DFT results

At the HSE level, CuAgHgSiS4 in I-4 shows a calculated band gap of 1.58 eV.

At the MS-B86bl level, V2WC2 in Cmc21 shows a calculated band gap of 0.00 eV.

At the PBE0-1/3 level, lead metastannate in R-3, #148 shows a calculated band gap of 5.53 eV. In the lab, PbSnO3 (Fd-3m) shows a band gap of 2.8 eV (powder, UV-vis diffuse reflectance).

According to HSE, Co₂PdPtNi₅ in P-1, #2 (P-1 order with 100% unlike pairs) has a calculated band gap of 0.00 eV.

At the HSE level, titania-B (+0.5% uniaxial strain along [100]) shows a calculated band gap of 4.36 eV. Experiment gives TiO2 (TiO2 (B), C2/m) a band gap of 3.0 eV (n-type).

According to PBEsol+DMFT, MnFe₅Ga₂ in I4/mmm, #139 has a calculated band gap of 0.00 eV.

According to HSE, famatinite-type In₀.₇₅Ga₀.₂₅As (-1.5% uniaxial strain along [001]) has a calculated band gap of 0.54 eV. Experiment gives unstrained In0.75Ga0.25As (alloy, F-43m) a band gap of 0.57 eV (13 K, photoluminescence).

At the GW (G0W0@r2SCAN) level, ordered K₂Na₀.₂₅Li₀.₇₅As in Imm2, #44 (on the lattice of K8NaLi3P4) shows a calculated band gap of 1.22 eV.

According to HSE, Li₅NI₂ in Immm, #71 (on the lattice of Li5NBr2) has a calculated band gap of 3.31 eV.

According to ωB97X, Hg₅ZnSe₅Te in P3, #143 has a calculated band gap of 4.13 eV.

According to HSE, TiCrP₈ in C2, #5 has a calculated band gap of 0.00 eV.

At the Hartree-Fock level, Cd₅Zn₂Te₇ in R3m, #160 shows a calculated band gap of 7.30 eV.

At the WC level, ordered Hf₂.₅Zr₀.₅Se₄ in P1, #1 (+1% uniaxial strain along [001], other dimensions held) shows a calculated band gap of 0.00 eV.

At the HSE12s level, Sr₂LuInTe₄ in P2/m, #10 (at 1 GPa) (remark: doubtful: the gap is so narrow that the bands may be crossed or inverted) shows a calculated band gap of 0.13 eV.

At the HSE06+D3(BJ) level, Te3Se4 in C2/m (at 3 GPa) shows a calculated band gap of 0.00 eV.

According to HSE, Na₄K₂I₅Cl in C2/m, #12 (+3.6% shear strain between [010] and [001]) (remark: doubtful: the differences between the cells may be largely numerical noise or rounding) has a calculated band gap of 4.51 eV.

At the HISS level, Ru4Fe2NiAl7 in C2/m shows a calculated band gap of 0.00 eV.

According to evGW@r2SCAN, TeAsI in P21/m (+1.2% biaxial strain in the (100) plane) has a calculated band gap of 1.43 eV.

At the GGA-PBEsol level, Cs2PbF2I4 in I4/mmm (remark: doubtful: two programs disagree under PBEsol) shows a calculated band gap of 0.21 eV.

At the GW (G0W0@PBEsol) level, SbGa₃Se₄Te₂ in Cm, #8 (+0.8% uniaxial strain along [100]) shows a calculated band gap of 1.34 eV.

According to HSEsol, MnP-type molybdenum monoarsenide in Pnma, #62 has a calculated band gap of 0.00 eV.

According to HSE, BiTlF₆ in Fm-3m, #225 (+2.4% uniaxial strain along [001], other dimensions held) has a calculated band gap of 3.37 eV.

According to HSE, NbSe in P63/mmc has a calculated band gap of 0.00 eV.

According to HSE, Sr₅CaO₆ in C2/m, #12 (-3% biaxial strain in the (010) plane) has a calculated band gap of 4.68 eV.